DFT results

Compound	Symmetry	Case	Method	Remark	Result	experiment
Mg2BaSb2	No. 164	+1.6% biaxial strain in the (0001) plane	mBJ	-	calculated minimum vertical band gap 1.897 eV	-
MgGeO2	No. 166	-	PBEsol	without LO-TO splitting	highest Γ-point phonon frequency 485 cm-1	-
zinc-blende BeS	F-43m	-	PET-OMAD-S (machine-learned potential)	-	volume per atom 14.2 Å3/atom	-
NaCl-type BaTe	-	-	LDA	-	conduction-band effective mass 0.29 m₀	-
anti-CdI2-type Ag2F	-	-	LDA	-	volume per atom 13.6 Å3/atom	volume = 14.56 Å³/atom (diffraction)
fcc La	-	+2% biaxial strain in the (001) plane, other dimensions held	r²SCAN	doubtful	elastic strain energy 4.158 meV per atom	-
wurtzite GaN	P63mc	-0.75% biaxial strain in the (0001) plane	Tersoff (force field)	-	volume per atom 11.3 Å3/atom	unstrained GaN (P63mc): volume = 11.52 Å³/atom (diffraction)
alpha-MoB2	No. 191	-	r²SCAN	-	volume per atom 8.7 Å3/atom	volume = 8.27 Å³/atom (diffraction)